Simulation summary

Formula  Symmetry  Case  Method  Remark  Result  experimental value
Al1 Bi2 Fe1 O6  C2/m, #12  2 GPa  AM05  doubtful  maximum local spin moment 2.250 μ_B  -
Cr1 In1 Na2 O4  C2/m, #12  +0.75% biaxial strain parallel to (001)  PBE  -  maximum local spin moment 2.849 μ_B; ΔE vs. the undeformed cell 0.729 meV/atom; average in-plane normal stress (+ tensile, − compressive) 1.571 GPa  -
B2 CoFe  Pm-3m, #221  -  PBEsol  -  maximum local spin moment 2.755 μ_B; polycrystalline Poisson's ratio ν (Hill average) 0.295; isotropic aggregate V_P 6.446 km s⁻¹; v_t (polycrystal) 3.474 km s⁻¹; Θ_D (elastic) 519.5 K  ordered moment 2.8 μB (for Fe, ordered alloy, approximate, neutron diffraction and magnetization)
Eu1 O6 Pb1 Ti2  P4/mmm, #123  -  PBEsol  -  maximum local spin moment 6.447 μ_B  -
Li2 O8 Te1 V3  P63mc, #186  -  r2SCAN  -  maximum local spin moment 1.630 μ_B  -
Li3 Na11 Ni2 O9  P1, #1  -  r2SCAN  -  maximum local spin moment 1.640 μ_B  -
Ca3 Cr1 O6 Pt1  C2/c, #15  -  r2SCAN  -  maximum local spin moment 3.630 μ_B  -
Ba1 Fe3 Mn4 O12  Im-3, #204  -  r2SCAN  -  maximum local spin moment 4.020 μ_B  -
NiClI  -  sheet  LDA+U  -  maximum local spin moment 1.525 μ_B  -
Hf2MoTiO8  Pm  -  PBEsol  not the ground state  maximum local spin moment 1.000 μ_B  -
Ni2SiO4 spinel  -  -1.2% biaxial strain parallel to (111)  AM05  -  maximum local spin moment 1.552 μ_B  unstrained Ni2SiO4 (Pnma): ordered moment 2.03 μB (for Ni, 2 K, neutron powder diffraction)
NiSnO2Cl2  -  sheet, +1.5% uniaxial strain along a shortest lattice vector, other dimensions held  LDA  -  maximum local spin moment 1.464 μ_B; ΔE vs. the undeformed cell 1.670 meV/atom  -
Al2 Li3 O6 Ti1  C2/m, #12  -  LDA+U  -  maximum local spin moment 0.743 μ_B  -
Ni4 O8 Pb1 Ti1  F-43m, #216  -  RPBE  not the ground state  maximum local spin moment 1.512 μ_B  -
Cd1 Ni1 O2  Pmmm, #47  -  PBE  -  maximum local spin moment 1.423 μ_B  -
Cu2Mn3NbO8  P63mc  -  PBE+U  -  maximum local spin moment 4.210 μ_B  -